Simulation summary

PBEsol gives cubic caesium hexachlorogermanate (Fm$\bar{3}$m) a formation energy from the elements of -1.52 eV atom⁻¹. Experimentally, it has a formation enthalpy of -1451 kJ/mol, or -1.671 eV/atom (single crystal, 298 K). PBE predicts that monoclinic ordered W$_{0.5}$Mo$_{0.5}$O$_3$ (Pm) (remark: doubtful: it includes the strain energy of another functional's geometry) has a formation energy from the elements of -1.99 eV atom⁻¹. PBE+D3(BJ) gives a two-dimensional (2D) nanosheet of monoclinic NbMoS$_4$ (Cm) (1L) a formation energy from the elements of -1.00 eV atom⁻¹. PBEsol predicts that hexagonal MgMn$_6$SnGe$_5$ (P$\bar{6}$m2) has a formation energy from the elements of -0.16 eV atom⁻¹. r²SCAN+rVV10 gives trigonal ordered SnSe$_{1.75}$S$_{0.25}$ (P3m1) a formation energy from the elements of -0.46 eV atom⁻¹. PET-MAD-S 1.6 (machine-learned potential) gives HgZn4S5 (R3m) a formation energy from the elements of -0.84 eV atom⁻¹. PBEsol gives rock salt titanium(III) nitride (Fm$\bar{3}$m) a formation energy from the elements of -1.91 eV atom⁻¹. As measured, it has a formation enthalpy of -80.5 kcal/mol, or -1.75 eV/atom (face-centred cubic). SevenNet-l3i5 (machine-learned potential) gives trigonal Ge$_3$Si$_2$C$_3$ (P3m1) a formation energy from the elements of 0.36 eV atom⁻¹. LDA predicts that trigonal PbSbAsO$_6$ (P312) (remark: doubtful: it includes the strain energy of another functional's geometry) has a formation energy from the elements of -1.57 eV atom⁻¹. PBE gives monoclinic Y$_4$Sc$_2$AlInN$_8$ (Pm) a formation energy from the elements of -1.35 eV atom⁻¹. PBE predicts that ScInAlN3 (Cc) has a formation energy from the elements of -0.94 eV atom⁻¹. vdW-DF-C09 gives hexagonal HfMoN$_2$ (P$\bar{6}$m2) (remark: doubtful: it includes the strain energy of another functional's geometry) a formation energy from the elements of -1.30 eV atom⁻¹. LDA predicts that tetragonal Ca$_4$PSbO (I4mm) has a formation energy from the elements of -1.91 eV atom⁻¹. r2SCAN gives MoO2Cl2 (Pmc21) (remark: doubtful: it includes the strain energy of another functional's geometry) a formation energy from the elements of -1.63 eV atom⁻¹. Experimentally, MoO2Cl2 (phase not stated) has a formation enthalpy of -171.4 kcal/mol (298 K). WC gives orthorhombic Ba$_2$SnPbZr$_4$O$_{12}$ (Amm2) (remark: doubtful: it includes the strain energy of another functional's geometry) a formation energy from the elements of -2.95 eV atom⁻¹. PBEsol gives tetragonal lead diiodide (P4$_2$/mnm) a formation energy from the elements of -0.78 eV atom⁻¹. In experiments on PbI2 (CdI2 type, P-3m1), the formation enthalpy is -41.85 kcal/mol (298 K). MACE-MPA-0 (machine-learned potential) gives tetragonal Al$_4$PSbAs$_2$ (I$\bar{4}$) a formation energy from the elements of -0.41 eV atom⁻¹. revPBE gives rhombohedral Al$_2$AsBi (R3m) (remark: doubtful: it includes the strain energy of another functional's geometry) a formation energy from the elements of -0.13 eV atom⁻¹. optB88-vdW gives orthorhombic ordered W$_{0.5}$Mo$_{0.5}$Te$_2$ (Pmma) (remark: doubtful: it includes the strain energy of another functional's geometry) a formation energy from the elements of -0.08 eV atom⁻¹. PBE predicts that monoclinic In$_4$Ga$_4$Sb$_7$As (Pm) has a formation energy from the elements of -0.12 eV atom⁻¹. LDA predicts that orthorhombic Al$_4$SnSiO$_{10}$ (Amm2) has a formation energy from the elements of -3.01 eV atom⁻¹. rev-vdW-DF2 gives a two-dimensional (2D) nanosheet of rhombohedral GeSb$_2$Se$_4$ (R3m) (1L) a formation energy from the elements of -0.20 eV atom⁻¹. PBEsol predicts that hexagonal PbGe$_2$ (P$\bar{6}$m2) (remark: doubtful: it includes the strain energy of another functional's geometry) has a formation energy from the elements of 0.25 eV atom⁻¹. r²SCAN+rVV10 predicts that a two-dimensional (2D) nanosheet of trigonal In$_2$GaSeS$_3$ (P3m1) (1L) (remark: doubtful: it includes the strain energy of another functional's geometry) has a formation energy from the elements of -0.62 eV atom⁻¹. PBEsol predicts that TiNbSi4 (F222) has a formation energy from the elements of -0.66 eV atom⁻¹. PBE predicts that CuAu-type MgIn has a formation energy from the elements of -0.10 eV atom⁻¹. SevenNet-l3i5 (machine-learned potential) gives Li2ClF (P4/mmm) a formation energy from the elements of -2.25 eV atom⁻¹. MS2 predicts that orthorhombic ordered Sn$_{0.5}$Si$_{0.5}$O$_2$ (Cmmm) (remark: doubtful: it includes the strain energy of another functional's geometry) has a formation energy from the elements of -2.24 eV atom⁻¹. MACE-MPA-0 (machine-learned potential) gives NaAgGeS3 (P21) a formation energy from the elements of -0.53 eV atom⁻¹. LDA predicts that Hf3S4Se2 (Cm) (remark: doubtful: it includes the strain energy of another functional's geometry) has a formation energy from the elements of -1.57 eV atom⁻¹. LDA predicts that monoclinic molybdenum(IV) telluride (remark: doubtful: it includes the strain energy of another functional's geometry) has a formation energy from the elements of -0.23 eV atom⁻¹. When MoTe2 (P21/m) is measured, the formation enthalpy is -84 kJ/mol, or -0.2902 eV/atom (powder, 298.15 K, quoted from O'Hare and Hope). LDA gives a two-dimensional (2D) nanosheet of rhombohedral GeSb$_2$S$_2$Te$_2$ (R3m) (1L) (remark: doubtful: it includes the strain energy of another functional's geometry) a formation energy from the elements of -0.11 eV atom⁻¹.